Computed values

[r²SCAN] CaSr3O4 (Pm-3m, no. 221): V/N = 16.4 Å³/atom
[r²SCAN] NdB2C2 (P4/mbm, no. 127): V/N = 11.1 Å³/atom; vs observed: volume 10.91 Å³/atom (diffraction)
[r2SCAN+U] MnMgB2O5 (P-1, no. 2): V/N = 9.9 Å³/atom
[r2SCAN+rVV10] BiCa3As (Pmmn, no. 59): V/N = 30.3 Å³/atom
[r2SCAN+U] FePrO3 perovskite: V/N = 12.1 Å³/atom; vs observed: volume 11.90 Å³/atom (diffraction)
[r²SCAN] ZnBaO2 (Pnma, no. 62): V/N = 16.3 Å³/atom; vs observed: ZnBaO2 (P3121): volume 17.00 Å³/atom (diffraction)
[r²SCAN] NiZrP2 (P4/nmm, no. 129): V/N = 14.5 Å³/atom
[r²SCAN] pyrochlore Ti2Dy2O7: V/N = 11.7 Å³/atom